{"compound": "InGaAlSb₃", "space_group": "#156", "system": "(112̄0) slab, 4.4 Å film", "method": "PBE+D3(BJ)", "surface energy γ [J m-2]": 0.53}
{"compound": "LiZnN", "system": "(110) film, about 10 Å thick", "method": "PBEsol", "electron affinity χ [eV]": 3.04}
{"compound": "W2Mo2Te5Se3", "system": "sheet", "method": "PBEsol", "remark": "doubtful", "ionization potential [eV]": 5.00}
{"compound": "LuGaAl₂O₆", "space_group": "#146", "method": "MACE-MPA-0 (machine-learned potential)", "B0 [GPa]": 192}
{"compound": "Al₄PAs₂Sb", "space_group": "#6", "method": "PBEsol", "length of lattice vector a [Å]": 6.658, "lattice constant b [Å]": 4.050, "c-axis lattice parameter [Å]": 7.028}
{"compound": "ordered Zr₀.₅Ti₀.₅O₂", "space_group": "#7", "method": "r2SCAN", "average distance d_avg from Ti to the 5 nearest atoms [Å]": 1.937}
{"compound": "W₂Mo₅", "space_group": "#12", "system": "(100) slab, 9.4 Å film", "method": "LDA", "work function φ [eV]": 3.93}
{"compound": "LiSbSe₂", "space_group": "#8", "system": "(010) slab, 8.6 Å film", "method": "PBE", "mean NN distance [Å]": 2.587, "film thickness (nucleus to nucleus) [Å]": 5.640, "minimum atomic pair distance r_min [Å]": 2.511}
{"compound": "MoC (molybdenum monocarbide)", "system": "thin (101̄0)-oriented layer, about 8 Å thick, with As for the outermost C", "method": "PBEsol", "mean NN distance [Å]": 2.190, "thickness excluding van der Waals radii [Å]": 8.128, "distance from a substituent to the closest unsubstituted atom of the slab [Å]": 2.646}
{"compound": "LiBS₂ (lithium metathioborate)", "space_group": "#122", "method": "PBE", "E_f [eV/atom]": -0.81}
{"compound": "In4P3As", "space_group": "R3m", "system": "neutral In-on-P antisite (site 1 of 3), 32-atom cell", "method": "r2SCAN", "calculated gap between the highest occupied and lowest unoccupied levels [eV]": 0.000}
{"compound": "ordered Sn₀.₀₆₂₅Ge₀.₀₆₂₅Si₀.₈₇₅", "space_group": "#111", "system": "neutral Cu interstitial (Cuᵢ), 32-atom cell", "method": "PBEsol", "max. displacement of host atoms [Å]": 0.072}
{"compound": "MnP-type nickel monosilicide", "space_group": "#62", "system": "(010) slab, 8.4 Å film", "observed": "NiSi (Pnma): work function = 4.84 eV (approximate value)", "method": "PBE", "work function φ [eV]": 4.81}
{"compound": "GaInAsBi", "space_group": "P3m1", "system": "(11-20) surface, 4.3 Å film", "method": "r2SCAN", "remark": "doubtful: it includes the strain energy of another functional's geometry", "surface energy γ [J m-2]": 0.36}
{"compound": "hcp metallic silver", "space_group": "#194", "observed": "volume = 17.81 Å³/atom (diffraction)", "method": "LDA", "atomic volume [Å^3/atom]": 16.1}
{"compound": "Cd2HgZnTe4", "space_group": "P3m1", "system": "neutral Hg-on-Zn antisite, 32-atom cell", "method": "LDA", "calculated gap between the highest occupied and lowest unoccupied levels [eV]": 0.082}